| Crystal | Symmetry | System | experiment | Theory | Remark | Mean atomic volume [Å³/atom] |
|---|---|---|---|---|---|---|
| Zr2GeSiO8 | #82 | -2% uniaxial strain parallel to [100] | - | rigid-ion Morse (force field) | - | 10.2 |
| Hg3Zn3SSe5 | #156 | - | - | GGA-PBEsol | - | 25.0 |
| NiCu5Al2 | #166 | ε_biax = -3% in the (11-20) plane | - | GGA-PBEsol | - | 11.4 |
| anatase titania | #141 | - | volume 11.36 Å³/atom (diffraction) | GGA-PBE | - | 11.7 |
| HfVN2 | #187 | - | - | LDA | - | 9.7 |
| InAlAsSb | Pmm2 | - | - | RPBE | - | 30.8 |
| Al2Sc3N5 | C2/m | - | - | MACE-MPA-0 (machine-learned potential) | - | 10.3 |
| CdCuZnTe3 | #44 | - | - | GGA-PBEsol | - | 28.5 |
| MnGaTaO5 | #15 | - | - | PBE+U | - | 12.6 |
| Fe6CdO8 | #87 | - | - | PBE+U | - | 11.2 |
| W3MoS4Se4 | #25 | under an applied pressure of 0.5 GPa | - | GFN1-xTB (tight binding) | doubtful: it relaxed to a cell whose proportions differ from the given one's by over 8% | 17.8 |
| TiNbGeSi3 | #5 | +0.5% uniaxial strain parallel to [100] | - | SevenNet-0 (machine-learned potential) | - | 15.0 |
| β-disodium disulfide | - | ε_biax = +1.5% in the (11-20) plane | unstrained NaS (R-3m): volume 26.23 Å³/atom (diffraction) | PET-MAD-S 1.6 (machine-learned potential) | - | 22.4 |
| PbSiGe2 | #160 | - | - | SevenNet-0 (machine-learned potential) | doubtful: it relaxed to a cell whose proportions differ from the given one's by over 8% | 27.7 |
| MgMnTe2 | Pmn21 | - | - | PET-OMat-S+D3(BJ) (machine-learned potential) | not the ground state | 31.8 |
| KLaMg2O4 | #123 | - | - | PET-OMat-S (machine-learned potential) | - | 15.0 |
| HfSn2GeO8 | Pmmm | -1.6% biaxial strain in the (100) plane | - | r²SCAN | - | 11.3 |
| GeTiO3 | #148 | - | - | rev-vdW-DF2 | - | 14.2 |
| 21R-carborundum | - | -0.75% uniaxial strain parallel to [0001] | unstrained SiC (P3m1): volume 10.33 Å³/atom (diffraction) | non-SCC DFTB (tight binding) | - | 10.5 |
| In2Al3NP4 | #160 | - | - | r²SCAN | - | 20.3 |
| MoSBr | #216 | - | - | GGA-PBE | - | 21.3 |
| Mo6SiAs | #200 | - | - | MACE-MPA-0 (machine-learned potential) | - | 15.1 |
| Ti3AlC | Pm-3m | - | - | MACE-MPA-0 (machine-learned potential) | - | 14.3 |
| ZrWC | Ima2 | - | - | PET-OMAD-S (machine-learned potential) | - | 13.0 |